First-principles data

- MgSm2Y [P4mm]: SevenNet-l3i5 (machine-learned potential) (remark: without LO-TO splitting) highest-frequency Γ mode without LO–TO splitting 175 cm-1
- H2SSn [Cm], lattice parameters set to GeSH2 values: rev-vdW-DF2 (remark: without LO-TO splitting) highest-frequency Γ mode without LO–TO splitting 4243 cm-1
- Ca3WO6 (tricalcium tungstate) [P21/c], [100]–[010] shear strain: +0.75%: r2SCAN (remark: without LO-TO splitting) highest-frequency Γ mode without LO–TO splitting 813 cm-1; vs measured: unstrained Ca3WO6 (P21/c): highest zone-centre phonon 811 cm⁻¹ (powder, Raman)
- Ag2ZnPbSe4 [I-4], on the lattice of Ag2ZnPbS4: PBEsol (remark: without LO-TO splitting) highest-frequency Γ mode without LO–TO splitting 267 cm-1
- AgAlS2 [R-3m]: r2SCAN (remark: without LO-TO splitting) highest-frequency Γ mode without LO–TO splitting 463 cm-1
- O6SnSr2Zr [C2/m]: PBEsol (remark: without LO-TO splitting) highest-frequency Γ mode without LO–TO splitting 767 cm-1
- CuMgNiSn [F-43m]: HSE06 (remark: without LO-TO splitting) highest-frequency Γ mode without LO–TO splitting 260 cm-1
- L12 Pt3Ag [Pm-3m]: HSE06 (remark: without LO-TO splitting) highest-frequency Γ mode without LO–TO splitting 204 cm-1
- Ti2ZnNi3Al2 [P-4m2]: PBEsol (remark: without LO-TO splitting) highest-frequency Γ mode without LO–TO splitting 340 cm-1
- zinc-blende ZnS: r2SCAN+D3(BJ)-ATM (remark: without LO-TO splitting) highest-frequency Γ mode without LO–TO splitting 279 cm-1; vs measured: highest zone-centre phonon 277 cm⁻¹ (Raman scattering at room temperature)
- BaIrNiCu [R3m]: PET-OMat-S (machine-learned potential) (remark: without LO-TO splitting) highest-frequency Γ mode without LO–TO splitting 230 cm-1
- AlGaIn3P5 [R3m]: PBEsol (remark: without LO-TO splitting) highest-frequency Γ mode without LO–TO splitting 438 cm-1
- V2GaC [R-3m]: HSE06 (remark: without LO-TO splitting) highest-frequency Γ mode without LO–TO splitting 727 cm-1
- IrPTe [P213]: LDA (remark: without LO-TO splitting) highest-frequency Γ mode without LO–TO splitting 397 cm-1
- BaSn2Te4Tl2 [C2/m], -1.5% [010] uniaxial strain: r2SCAN (remark: without LO-TO splitting) highest-frequency Γ mode without LO–TO splitting 148 cm-1
- Ag3Ti [P63/mmc], biaxial ε_∥ = +2%, (0001) plane: MACE-MPA-0 (machine-learned potential) (remark: without LO-TO splitting) highest-frequency Γ mode without LO–TO splitting 185 cm-1
- O8SiSn6 [F-43m], under an applied pressure of 5 GPa: MACE-MPA-0 (machine-learned potential) (remark: without LO-TO splitting) highest-frequency Γ mode without LO–TO splitting 817 cm-1
- IrPbRhTi [I-4m2]: PET-OMat-S (machine-learned potential) (remark: without LO-TO splitting) highest-frequency Γ mode without LO–TO splitting 207 cm-1
- Cd3Hg2Se2Te3 [R3m]: Stillinger-Weber (force field) (remark: without LO-TO splitting) highest-frequency Γ mode without LO–TO splitting 239 cm-1
- Mo5V3 [P4/mmm], biaxial ε_∥ = -1.5%, (001) plane: PBEsol (remark: without LO-TO splitting) highest-frequency Γ mode without LO–TO splitting 311 cm-1
- Al2O6W [P-31m], biaxial ε_∥ = -1.2%, (0001) plane: r2SCAN+D3(BJ)-ATM (remark: without LO-TO splitting) highest-frequency Γ mode without LO–TO splitting 900 cm-1
- Ag2GeS3 [Cc], biaxial ε_∥ = -0.5%, (010) plane: PBEsol (remark: without LO-TO splitting) highest-frequency Γ mode without LO–TO splitting 403 cm-1
- Ga5AlP2As4 [R3], +3.6% uniaxial strain along [1-100], other dimensions held: PBEsol (remark: without LO-TO splitting) highest-frequency Γ mode without LO–TO splitting 392 cm-1
- O9Sr3Ti2Zr [P-3m1]: HSE06 (remark: without LO-TO splitting) highest-frequency Γ mode without LO–TO splitting 865 cm-1